When Pd6AlSb (space group Amm2) is calculated with PET-OMAD-S (machine-learned potential), the V/N is 15.0 Å^3/atom.

We ran DFT-r2SCAN on In4Cu3Ni5 (space group P3m1, trigonal) and found that its V/N is 13.9 Å^3/atom.

In the lab, IrSrBa2O6 (R-3m) shows a volume of 15.63 Å³/atom (298 K, diffraction). We ran DFT-r2SCAN on IrSrBa2O6 (space group Fm-3m, cubic) and found that its V/N is 15.9 Å^3/atom.

When Ir2CuAl (space group P4/mmm) is calculated with mBEEF, the V/N is 12.8 Å^3/atom.